Computed values

At the DFT-r2SCAN level, the point defect Al_Ta in tantalum silicide Ta₂Si (space group I4/mcm, #140) (1-in-16 replacement) shows a DOS within ~0.4 eV of EF of 0.511 states/eV per atom. At the DFT-PBEsol level, Se substituting for S in rock-salt ScS (space group Fm-3m) (6.25% Se) shows a DOS within ~0.4 eV of EF of 0.531 states/eV per atom. According to DFT-r2SCAN, the point defect Ge_Sc[0] in scandium niobium germanide ScNbGe (space group I4/mmm, #139) (periodic cell with 30 atoms) has a DOS within ~0.4 eV of EF of 0.696 states/eV per atom. At the r2SCAN+rVV10 level, the point defect C_N[0] in CN₂O₃Ti₆ (space group P1̄, #2) (periodic cell with 36 atoms) shows a DOS within ~0.4 eV of EF of 0.397 states/eV per atom. At the v2-sregTM level, the point defect Ti_Ru in Ru-Al compound Ru₂Al₃ (space group I4/mmm, #139) (1-in-10 replacement) shows a DOS within ~0.4 eV of EF of 0.287 states/eV per atom. According to TM, alpha-Y has a DOS within ~0.4 eV of EF of 1.703 states/eV per atom. At the DFT-r2SCAN level, the point defect Al_Ga in Sc-Ru-Ni-Ga compound Sc₄Ru₂NiGa (space group R3̄m, #166) (1-in-4 replacement) shows a DOS within ~0.4 eV of EF of 0.495 states/eV per atom. According to DFT-r2SCAN, the tantalum bismuth sulfide Ta₃Bi₂S₆ (space group P6₃/mcm, #193) has a DOS within ~0.4 eV of EF of 0.362 states/eV per atom. At the rev-vdW-DF2 level, the yttrium zirconium nitride YZr₂N₃ (space group P3̄m1, #164) shows a DOS within ~0.4 eV of EF of 0.288 states/eV per atom. At the DFT-r2SCAN level, the point defect Hᵢ[0] in lanthanum platinum palladium phosphide La₂PtPdP₂ (space group P6̄m2, #187) (periodic cell with 24 atoms) shows a DOS within ~0.4 eV of EF of 0.259 states/eV per atom. At the DFT (LDA) level, the vanadium zinc aluminum carbide V₄ZnAlC₂ (space group Amm2, #38) shows a DOS within ~0.4 eV of EF of 0.586 states/eV per atom. According to TM, Ni3Al (space group P63/mmc) has a DOS within ~0.4 eV of EF of 0.863 states/eV per atom, a spin polarisation of the electronic states near the Fermi level of -29.32 % and a highest spin magnetic moment among all atomic sites of 0.224 μ_B. Experimentally, Ni3Al (cubic Cu3Au type (L1_2), Pm-3m) has an ordered moment of 0.075 μB (for Ni, magnetisation). According to MS-PBEl, the point defect V_Te[0] (site 1 of 2) in Hf₃SSe₃Te₂ (space group P3m1, #156) (periodic cell with 36 atoms) has a DOS within ~0.4 eV of EF of 0.276 states/eV per atom. At the DFT-r2SCAN level, the point defect V_Mg[0] in Ca-Mg-Zn compound Ca₂Mg₃Zn (space group R3̄m, #166) (periodic cell with 24 atoms) shows a DOS within ~0.4 eV of EF of 0.616 states/eV per atom. At the DFT-r2SCAN level, the point defect Al_Co[0] (site 3 of 3) in cobalt aluminum germanide Co₆AlGe (space group P4/mmm, #123) (periodic cell with 32 atoms) shows a DOS within ~0.4 eV of EF of 0.670 states/eV per atom, a spin polarisation of the electronic states near the Fermi level of -55.93 %, a net spin magnetization integrated over the cell of 35.9 μ_B and a highest spin magnetic moment among all atomic sites of 1.966 μ_B. According to DFT-r2SCAN, the point defect V_Sc[0] (next to 6 Al, 2 In and 6 Sc) in Sc-In-Al compound Sc₆InAl₅ (space group Immm, #71) (periodic cell with 24 atoms) has a DOS within ~0.4 eV of EF of 0.566 states/eV per atom. At the DFT-r2SCAN level, the point defect Te_P in strontium gold phosphide SrAu₂P (space group I4̄m2, #119) (1-in-9 replacement) shows a DOS within ~0.4 eV of EF of 0.324 states/eV per atom. According to DFT-PBEsol, the point defect V_Pd[0] in palladium rhodium selenide PdRh₂Se₄ (space group I4₁/amd, #141) (periodic cell with 28 atoms) has a DOS within ~0.4 eV of EF of 0.534 states/eV per atom. According to r2SCAN+rVV10, Pd substituting for Cu in LaCuO3 (space group Imma) (1 in 8) has a DOS within ~0.4 eV of EF of 0.238 states/eV per atom. At the DFT-r2SCAN level, the point defect Hf_Zr in zirconium manganese iron phosphide ZrMnFeP₂ (space group I4̄m2, #119) (1-in-5 replacement) shows a DOS within ~0.4 eV of EF of 0.526 states/eV per atom. According to DFT-PBEsol, the point defect Cᵢ[0] in ytterbium cadmium antimonide YbCd₂Sb₂ (space group P3̄m1, #164) (periodic cell with 30 atoms) has a DOS within ~0.4 eV of EF of 0.272 states/eV per atom. According to DFT-PBEsol, the point defect V_Mg[0] in magnesium gold antimonide MgAuSb (space group I4̄m2, #119) (-2% biaxial strain in the (001) plane, 24-atom supercell) has a DOS within ~0.4 eV of EF of 0.176 states/eV per atom. At the DFT-r2SCAN level, the point defect Si_Al in Ti-Cu-Al compound TiCu₃Al₂ (space group P6₃/mmc, #194) (1-in-12 replacement) shows a DOS within ~0.4 eV of EF of 0.436 states/eV per atom. At the vdW-DF3-opt1 level, W substituting for Mo in TaNbMo2 (space group P4/mmm) (12.5% W) shows a DOS within ~0.4 eV of EF of 0.736 states/eV per atom.